Computed values

Calculations on CsNa2Sc3Se6 (Cm) with r2SCAN meta-GGA yield a formation energy per atom of -1.8 eV atom⁻¹.
In the lab, unstrained Mg2Si (Fm-3m) shows a band gap of 0.77 eV (extrapolated to 0 K). Calculations on dimagnesium silicide (Fm-3m, No. 225) (uniaxially strained by +2% along [111], zero transverse strain) with LDA (VWN) (remark: doubtful: the gap is so narrow that the bands may be crossed or inverted) yield a calculated band gap of 0.1 eV.
Calculations on LaCuSnS3 (P21/m, No. 11) with SevenNet-l3i5 (machine-learned potential) (remark: doubtful: it relaxed to a cell whose proportions differ from the given one's by over 8%) yield a G_H of 14.04 GPa, a Hill Young's modulus E_H of 37.07 GPa, a Poisson's ratio ν_H in the Hill approximation of 0.320, a polycrystalline longitudinal elastic wave velocity v_l of 3.350 km/s, a polycrystalline shear wave velocity of 1.725 km/s and a Debye temperature from elastic constants of 198.1 K.
Calculations on SnHg2ZnTe4 (P3m1, No. 156) with r2SCAN+SOC yield a volume per atom of 36 Å3/atom.
Calculations on TaPtCu4 (F-43m, No. 216) with PET-OMat-S (machine-learned potential) yield a lowest q = 0 optical phonon frequency ν_opt (minus sign if imaginary) of 88.14 cm⁻¹.
With r2SCAN meta-GGA, we obtain for MgLaCu2 (Fm-3m, No. 225) ((111) biaxial strain, ε = +3.6%) (remark: doubtful) an elastic strain energy of 8.182 meV/atom.
With r2SCAN meta-GGA, we obtain for Zr5Ru3 (P4/mmm) (-0.75% uniaxial strain along [110]) (remark: without LO-TO splitting) a highest phonon wavenumber at q = 0 (without LO–TO splitting) of 250 cm⁻¹.
Calculations on ZrNb2Si2C5 (P3m1, No. 156) with DFT (PBEsol) (remark: without LO-TO splitting) yield a highest phonon wavenumber at q = 0 (without LO–TO splitting) of 764 cm⁻¹.